Computed values

| crystal | space group | system | theory | volume per atom [Å³ per atom] | measured |
|---|---|---|---|---|---|
| Nb2HfO6 | C2/c | - | MACE-MPA-0 (machine-learned potential) | 12.5 | - |
| MnAl | Pm-3m | - | PBEsol | 12.4 | - |
| H2VO3 | C2/c | FM state | rev-vdW-DF2 | 8.4 | - |
| TaMnNi5Rh | Pmmm | under uniaxial strain of +1.6% in the [010] direction | r²SCAN | 12.2 | - |
| Co4CN | Fdd2 | - | PBEsol | 8.8 | - |
| C8H5ClN4 | P-1 | external pressure of 4.5 GPa | r2SCAN+D3(BJ)-ATM | 9.0 | C8H5ClN4 (P-1) at ambient pressure: volume 11.48 Å³/atom (187 K, diffraction) |
| AgLiCdSiSe4 | I-4 | - | r²SCAN | 24.7 | - |
| Mg4Pt2PdCu | R-3m | - | PBEsol | 15.3 | - |
| CoNi7B4 | Amm2 | - | PBEsol | 8.5 | - |
| body-centered cubic molybdenum | - | - | PBEsol+SOC | 15.4 | volume 15.58 Å³/atom (diffraction) |
| NaTaS3 | Pnma | external pressure of 3 GPa | PET-OMat-S (machine-learned potential) | 20.0 | - |
| TiSOCl6 | P-1 | external pressure of 2 GPa | PET-OMAD-S+D3(BJ) (machine-learned potential) | 20.3 | - |
| PdTaF6 | Fm-3m | external pressure of 6 GPa | SOGGA | 17.4 | - |
| Hg2Mg4SeTe5 | P3m1 | - | r²SCAN | 33.0 | - |
| Cr6CoNi | P-6m2 | - | PBEsol | 11.0 | - |
| Zn2SiTe4 | I-42m | - | PBEsol | 29.3 | - |